Computed values

CSi$_2$ (space group C2/m, #12), -2.4% biaxial strain in the (100) plane, other dimensions held / GFN1-xTB (tight binding) / electronic density of states at the Fermi level N(E$_F$) 0.129 states/eV per atom / strain-induced change in total energy 18.27 meV atom⁻¹ / average in-plane stress (σ$_{xx}$ + σ$_{yy}$)/2 (tensile > 0) -8.852 GPa
CdZnSSe (space group Pmm2, #25) / Stillinger-Weber (force field) / softest optical mode frequency at q = 0 (negative if unstable) 126.1 cm-1
Fe$_2$Rh$_3$In (space group P$\bar{3}$m1, #164), -0.5% biaxial strain in the (11-20) plane / PET-OMat-S (machine-learned potential) / cell volume per atom 14.7 A^3/atom
HfSnO$_4$ (space group R$\bar{3}$m, #166), at 2.5 GPa / GGA-PBEsol / unit cell dimension a 3.508 Å / cell length c 18.02 Å / theoretical density 9.369 g/cm3 / average nearest-neighbour interatomic distance 2.165 Å / shortest Sn–X distance (X in the first shell) 2.169 Å / longest Sn–X distance (X = first-shell neighbor) 2.251 Å
MgB$_2$ZrO$_6$ (space group R$\bar{3}$, #148) / MACE-MPA-0 (machine-learned potential) / shear modulus (VRH average) 72.45 GPa / Young's modulus (Voigt–Reuss–Hill average) 183.5 GPa / single-crystal elastic constant C11 288.5 GPa / single-crystal elastic constant C12 95.28 GPa / single-crystal elastic constant C13 70.53 GPa / single-crystal elastic constant C33 173.2 GPa
beta-carborundum, +3% biaxial strain in the (111) plane / rSCAN / cell volume per atom 10.9 A^3/atom [measured: unstrained SiC (F-43m): volume 10.35 Å³/atom (diffraction)]
InGaO$_3$ II, +3% uniaxial strain along [0001], other dimensions held / GGA-PBE / strain-induced change in total energy 8.077 meV atom⁻¹ / longitudinal stress in uniaxial tension (+) or compression (−) 6.997 GPa
Ge$_4$S$_2$SeTe (space group Pm, #6) / DFT-LDA / average electron effective mass 0.21 m_0